Comparing methods with experiment: volume

MgCrF6 (R-3)
- calculated, GGA-PBE: 13.33 Å³/atom
- calculated, r²SCAN: 12.02 Å³/atom
- calculated, HSE: 12.89 Å³/atom
- expt.: 12.29 Å³/atom (diffraction)

narsarsukite (Na2TiSi4O11)
- calculated, r²SCAN: 12.52 Å³/atom
- expt.: 12.70 Å³/atom (diffraction)

NbSn2 (Fddd)
- calculated, r²SCAN: 22.52 Å³/atom
- calculated, GGA-PBE: 22.82 Å³/atom
- calculated, DFT-LDA: 21.47 Å³/atom
- expt.: 22.12 Å³/atom (diffraction)
- expt.: 22.19 Å³/atom (diffraction)

ZrFe6Ge6 (P6/mmm)
- calculated, GGA-PBE: 13.85 Å³/atom
- calculated, GGA-PBEsol: 13.02 Å³/atom
- calculated, r²SCAN: 13.9 Å³/atom
- expt.: 13.59 Å³/atom (diffraction)

C10H11ClO2 (P-1)
- calculated, r2SCAN+rVV10: 9.15 Å³/atom
- expt.: 10.12 Å³/atom (296 K, diffraction)

C6H16ClN (P31c)
- calculated, r2SCAN+rVV10: 8.27 Å³/atom
- calculated, rVV10: 8.296 Å³/atom
- calculated, CHGNet 0.3.0+D3(BJ) (machine-learned potential): 7.912 Å³/atom
- expt.: 8.60 Å³/atom (120 K, diffraction)

YAsO4 (I41/amd)
- calculated, r²SCAN: 10.99 Å³/atom
- calculated, GGA-PBEsol: 10.95 Å³/atom
- calculated, HSE: 10.71 Å³/atom
- expt.: 12.40 Å³/atom (diffraction)

K3Nb3O6(BO3)2 (Pmc21)
- calculated, r²SCAN: 13.26 Å³/atom
- expt.: 13.17 Å³/atom (diffraction)

BaGa2Ge2O8 (C2/c)
- calculated, r²SCAN: 15.81 Å³/atom
- calculated, r2SCAN+rVV10: 15.59 Å³/atom
- expt.: 15.65 Å³/atom (diffraction)

TlPbPS4 (Pnma)
- calculated, r2SCAN+rVV10: 24.98 Å³/atom
- expt.: 25.05 Å³/atom (293 K, diffraction)

Ce2NCl3 (Ibam)
- calculated, r2SCAN+U: 24.08 Å³/atom
- calculated, r²SCAN: 23.97 Å³/atom
- expt.: 23.98 Å³/atom (293 K, diffraction)

UAuSi (P-6m2)
- calculated, r²SCAN: 21.29 Å³/atom
- calculated, GGA-PBE: 20.68 Å³/atom
- expt.: 20.18 Å³/atom (diffraction)